First-principles data

PBEsol predicts that a neutral zinc-on-tellurium antisite defect (next to 6 Mn) in Mn2ZnTe3 (P-3m1) (supercell of 24 atoms) has an electronic density of states near the Fermi level (within about 0.4 eV) of 0.552 states/eV per atom, a spin polarization near the Fermi level of -10.08 %, a total spin moment m_s of the cell of 31.18 Bohr magnetons and a largest atomic spin magnetic moment of 3.781 Bohr magnetons.

rev-vdW-DF2 predicts that the (11-20) facet of CdGeO3 (R-3c) (thickness t = 10.6 Å) (remark: doubtful: the cells may differ in a second way, such as a distortion that only some of them made, so their differences needn't come from the stated change) has a calculated energy gap of 1.04 eV.

PBEsol predicts that the (110) facet of Fe2PtPd (Pmmm) (thickness t = 8.7 Å) has a magnetic moment per atom of 1.69 Bohr magnetons per atom.

r2SCAN gives a neutral B interstitial in SnGe (P-3m1) (36-atom cell, Ge-rich) (remark: doubtful: it includes the strain energy of another functional's geometry) an energy of formation of 0.95 eV.

PBEsol gives the (101) surface of PtS (P42/mmc) (6.0 Å film) a specific surface energy of 0.86 J/m².

r2SCAN+D3(BJ) predicts that a freestanding sheet of brucite MgH2O2 (P-3m1) (3L) has an electron affinity χ of 0.56 eV.

PBE+D3(BJ) predicts that a freestanding sheet of CuSnO2 (P4mm) (2L) (remark: doubtful) has an E_vac − E_F of 5.10 eV.

MACE-MPA-0 (machine-learned potential) predicts that NbPS (Immm) has a cell volume per atom of 16.3 Å³ per atom. Experimentally, NbPS (Immm) has a volume of 16.08 Å³/atom (diffraction).

PBEsol predicts that gold incorporated on the nickel sublattice in half-Heusler LuNiBi (25% Au doping) has a calculated E_LUMO − E_HOMO of 0.000 eV.

HSE06@PBE predicts that the (100) facet of rutile SnO2 (P42/mnm) (thickness t = 9.7 Å) has an electron affinity χ of 6.45 eV. Experiment gives SnO2 (P42/mnm) an electron affinity of 4.8 eV.

r2SCAN+D3(BJ) gives a freestanding sheet of InGaSe2 (P63mc) (3L) (remark: doubtful) an ionization energy of 6.00 eV.

PBEsol predicts that CoPtNi (P4/nmm) has a largest atomic spin magnetic moment of 1.748 Bohr magnetons.